Simulation summary

| formula | space group | system | functional | remark | result | measured |
|---|---|---|---|---|---|---|
| rhombohedral CaCsP (0001) surface | R-3m | - | r²SCAN+rVV10 | - | surface energy 0.10 J m⁻² | - |
| tetragonal CuNdSi (112) surface | I4_1md | - | PET-MAD, on structures that it relaxed and DFT didn't | on the Cu side of (112), nearest to Si | energy barrier for dissociating gaseous N2 on the surface from a machine learning force field (MLFF), with structures optimised by the same model 0.49 eV; ΔE‡(N2* dissociation, MLIP//MLIP) 1.20 eV; E_TS for N2 dissociation (relaxed and evaluated with an ML potential) 0.49 eV; N2 dissociation final-state energy E_FS (adjacent fragments, ML potential energies and geometries) -1.76 eV | - |
| HfO2: polar orthorhombic HfO2 with 2 Si added, and 2 Hf and 1 O removed, in charge state +2, structure e3ce49 | - | - | Our DFT code (PBEsol) | - | energy relative to the initial configuration -0.88 eV | - |
| tetragonal AcInSi | I4_1md | - | r2SCAN meta-GGA | - | net magnetization 0.00 μB/atom | - |
| orthorhombic AlCaLa3Si5 | Amm2 | - | r2SCAN meta-GGA | - | formation enthalpy -0.69 eV per atom | - |
| SmNiBi2 | P4/nmm | - | r2SCAN meta-GGA | 4f moments left out | net magnetization 0.00 μB/atom | - |
| tetragonal Bi2Ca2ORa2 | I4/mmm | - | G₀W₀@r²SCAN | - | bandgap calculated with G0W0 1.29 eV | - |
| L1_2 phase of Rh3Ta with Ta richness equal to 0.8 | - | - | DFT (PBE) | - | ⟨γ⟩ 2.46 J m⁻²; work function variability 349 meV; avg. surface stress 1.61 N/m | - |
| hexagonal Ac3Li2Rh7 | P6_3/mmc | - | r2SCAN meta-GGA | - | V/N 18.6 A^3/atom | - |
| AlGaP2/Si with a cation-terminated interface at +1% strain | - | - | Our DFT code (r²SCAN) | positive if it keeps its carrier in the second material | valence band offset 1.15 eV; CBM offset 0.0845 eV | - |
| SrLu11Ir12 | Cmmm | - | r2SCAN meta-GGA | - | D_calc 15.85 g/cm3; decomposition energy (negative if stable) 45 meV per atom; cohesion energy 6.54 eV per atom; DOS at the Fermi level 0.24 per eV per atom | - |
| cubic Be3Co (111) surface | Pm-3m | ISPIN = 1 | DFT (PBE) | - | work function 5.12 eV | - |
| rhombohedral I3SbZn3 (11-20) surface | R3m | - | r²SCAN+rVV10 | - | VBM depth below vacuum (semi-local functional) 5.12 eV; electron affinity (semilocal DFT) 3.45 eV | - |
| hexagonal Ga3InN4 | P6_3mc | - | HSE06 hybrid DFT | - | computed E_g (direct) 2.33 eV | Ga3InN4 (alloy, P63mc): band gap = 2.55 eV (film, 105 nm, 295 K, optical transmission) |
| SiC: 4H-SiC with 1 C and 2 N added, structure 2aacc4 | - | - | Our DFT code (PBEsol) | - | energy relative to the initial configuration -1.32 eV | - |
| monoclinic BeCs2O2 (010) surface | P2_1/c | - | r²SCAN+rVV10 | - | ionisation energy 2.70 eV | - |
| triclinic Se7Sn4Sr3 | P1 | - | r²SCAN+rVV10 | - | net magnetization 0.00 μB/atom | - |
| ZrN metal gate on 1.8 nm of HfO2 over 0.7 nm of SiO2 with 2 scandium atom(s) in the capping plane and with 3 oxygen-plane and 4 contact-plane sites vacant | - | - | Our DFT code (PBE) | - | threshold voltage 0.502 V; log₁₀ of the gate dielectric leakage -4.95 A/cm²; EWF 4.71 eV; W_sep 6.81 J m⁻² | - |
| tetragonal O4PbSi | I4_1/amd | - | HSE06 hybrid DFT | - | computed E_g (direct) 2.04 eV | - |
| alpha-UO3 | P-3m1 | - | r2SCAN meta-GGA | - | D_calc 9.29 g/cm3; cohesion energy 6.67 eV per atom | density = 8.34 g/cm³ (α, hexagonal, X-ray) |
| −1% strained C-terminated 3C-SiC(111) surface functionalized with ⅔ CN and ⅓ CH3 | - | - | VASP (PBE) | counted from the hydrogen-terminated face | Δ(surface stress) -3.80 N/m | - |
| monoclinic Na2Y(CO3)2(OH) | C2/c | - | r2SCAN meta-GGA | - | formation enthalpy -2.14 eV per atom | - |
| trigonal FNO4Th3 | P3m1 | - | HSE06 hybrid DFT | - | formation enthalpy -3.66 eV per atom | - |
| Si: the Si(001) surface with 3 O and 1 H added, structure abe09b | - | - | r2SCAN meta-GGA | - | energy relative to the initial configuration -0.35 eV | - |
| rhombohedral Al6C3MgO4 | R3 | - | a hybrid's calculation of manganese's light (HSE06 ΔSCF on r²SCAN+U's structure, scaled to measurement) | - | Mn²⁺ emission energy 2.40 eV | - |
| hexagonal BaPt | P6_3/mmc | - | r²SCAN+rVV10 | - | formation enthalpy -0.85 eV per atom | - |
| orthorhombic AsNSr3 (100) surface | Pnma | - | r²SCAN+rVV10 | - | surface energy 0.77 J m⁻² | - |
| Pr2SnO2S3 | Pnma | - | HSE06 hybrid DFT | - | V/N 20.3 A^3/atom | - |
| MgO: MgO with 1 B, 1 C and 1 H added, and 1 O removed, in charge state +2, structure 86f74a | - | - | Our DFT code (PBEsol) | - | energy relative to the initial configuration -2.03 eV | - |
| ZnCdSe2 on GaIn3As4 at +0% strain, cation first | - | - | DFT (PBEsol) | - | unsigned barrier strain 2.10 % | - |
| 4H-SiC with aluminum and tin doping concentrations of 10^17.5 and 10^17.2 cm^-3, respectively, grown at 1950 °C, an anion share of 1 and a hydrogen pressure of 10^−1 bar | - | - | Our DFT code (r²SCAN) | hydrogen from H2 or its compound with the anion, whichever gives it the lower chemical potential | log₁₀ of the hole density in cm⁻³ 17.09; decimal logarithm of the compensation charge density in cm⁻³ 12.99; log10 of the solid solubility limit in atoms/cm³ 20.42; μ − μ_sat 0.0458 eV | - |
| monoclinic ClO3PbV | P2_1/c | ISPIN = 1 | r²SCAN+rVV10 | - | V/N 15.4 A^3/atom | - |